DFT results

Formula & Space group & System & measured & Functional & Remark & Result \\
\hline
hexagonal GeSb2Te4 & R-3m & - & density = 6.467 g/cm³ (stable, layered, calculated from lattice parameters), a = 4.252, c = 41.13 Å (21-layer polytype, powder, X-ray diffraction) & rVV10 & - & volumetric mass density 6.024 g cm⁻³; average distance from each atom to its closest neighbor 3.051 angstrom; unit-cell edge length a 4.361 angstrom; lattice parameter c 41.49 angstrom; ⟨d⟩ from the Sb site to its 6 NNs 3.148 angstrom \\
ZrNb$_{4}$C$_{2}$N$_{3}$ & R-3m & at 5 gigapascals & - & DFT-r2SCAN & - & DOS within ~0.2 eV of E$_{F}$ 0.393 states/eV per atom \\
alpha-NiS & P63/mmc & -1.2% biaxial strain in the (0001) plane & unstrained NiS (R3m): highest zone-centre phonon = 370 cm⁻¹ (Raman) & DFT-r2SCAN & without LO-TO splitting & maximum zone-center phonon frequency (no LO-TO splitting) 297 cm-1 \\
TiRuNi$_{2}$Si$_{8}$ & P2/m & at 6 gigapascals & - & PET-OMat-S (machine-learned potential) & - & mean atomic volume 14.0 Å^3/atom \\
B$_{6}$AlSb$_{7}$ & Cm & +2.4% [100] uniaxial strain & - & PET-OMAD-S+D3(BJ) (machine-learned potential) & - & strain energy 4.306 meV per atom; longitudinal stress in uniaxial tension (+) or compression (−) 3.135 GPa \\
BaSrIn$_{6}$ & Fm-3m & - & - & DFT-PBE & - & mean atomic volume 30.2 Å^3/atom \\
SrMg$_{2}$As$_{2}$ & P-3m1 & - & - & DFT-PBE & - & electron effective mass 0.36 mₑ \\
Al$_{2}$PAs & P3m1 & - & - & DFT-HSE06 & - & calculated bandgap 2.30 eV \\
Ni$_{3}$Cu$_{3}$Sn$_{2}$ & R-3m & - & - & DFT-PBE & - & formation energy from the elements -0.06 eV per atom \\
Ca$_{2}$Mn$_{6}$AsP$_{4}$ & I4mm & - & - & DFT-PBE & - & maximum spin magnetic moment on a single atom 2.030 μ_B \\
Al4MgZnO8 & F-43m & +2% biaxial strain in the (111) plane & - & DFT-PBE & - & mean atomic volume 10.0 Å^3/atom \\
layered LiNiO$_{2}$ & - & (0001) biaxial strain, ε = +3.6% & - & DFT-PBEsol & - & DOS within ~0.2 eV of E$_{F}$ 0.568 states/eV per atom; average band velocity magnitude at E$_{F}$ 1.542 10⁵ m/s; spin polarization near E$_{F}$ 99.67 %; maximum spin magnetic moment on a single atom 0.733 μ_B; strain energy 20.86 meV per atom; mean in-plane normal stress in the tension-positive convention 11.17 GPa \\
B1 ZrC & - & - & volume = 12.98 Å³/atom (298 K, diffraction) & DFT-PBE & - & mean atomic volume 13.1 Å^3/atom \\
ZnPtAs$_{2}$ & R3m & - & - & DFT-PBEsol & - & DOS within ~0.2 eV of E$_{F}$ 0.532 states/eV per atom; average band velocity magnitude at E$_{F}$ 5.710 10⁵ m/s \\
As$_{2}$Se$_{3}$ & C2/m & - & - & rVV10 & - & lowest Γ-point phonon frequency excluding acoustic modes (imaginary reported as negative) 44.99 cm-1 \\
wurtzite BP & - & - & BP (zinc blende, F-43m): highest zone-centre phonon = 794 cm⁻¹ (300 K, Raman scattering) & PET-OMat-S (machine-learned potential) & without LO-TO splitting & maximum zone-center phonon frequency (no LO-TO splitting) 799 cm-1 \\
NbCo$_{2}$ & P-3m1 & keeping the VCo$_{2}$ lattice & - & DFT-PBEsol & - & magnetic moment 0.60 μB per atom \\
A15 Nb$_{3}$Ir & - & (001) biaxial strain, ε = -1.2% & unstrained Nb3Ir (Pm-3n): volume = 16.92 Å³/atom (diffraction) & DFT-PBEsol & - & mean atomic volume 16.4 Å^3/atom \\
K$_{2}$Ag$_{2}$SeTe & P4mm & +1.6% [001] uniaxial strain & - & DFT-PBEsol & - & mean transverse normal strain -0.482 % \\
HfGeSi$_{2}$O$_{8}$ & I-4m2 & (001)-plane biaxial strain: -3%, cell clamped out of plane & - & DFT-PBEsol & - & hole conductivity effective mass (directional harmonic mean) 1.770 mₑ; mean in-plane normal stress in the tension-positive convention -17.25 GPa \\
Ir3Pt & Cmmm & +1.6% uniaxial strain along [100] & - & DFT-PBE & - & d$_{max}$ from Ir to its first coordination shell 2.792 angstrom; mean transverse normal strain -0.431 % \\
WVSi$_{2}$ & Pmc2$_{1}$ & - & - & SevenNet-0 (machine-learned potential) & - & VRH shear modulus G 45.75 GPa; isotropic Young's modulus in the Voigt–Reuss–Hill (VRH) scheme 127.2 GPa; Hill-averaged Poisson ratio 0.391; speed of sound (longitudinal, polycrystalline) 5.397 km/s; transverse sound velocity v$_{t}$ of the polycrystalline aggregate 2.285 km/s; Θ$_{D}$ (elastic) 320.8 K \\
Ni2GeSi & Pmc21 & - & - & SevenNet-l3i5 (machine-learned potential) & - & lowest Γ-point phonon frequency excluding acoustic modes (imaginary reported as negative) 114.8 cm-1 \\
Hg$_{3}$ZnS$_{2}$Se$_{2}$ & P3m1 & - & - & Stillinger-Weber (force field) & without LO-TO splitting & maximum zone-center phonon frequency (no LO-TO splitting) 412 cm-1 \\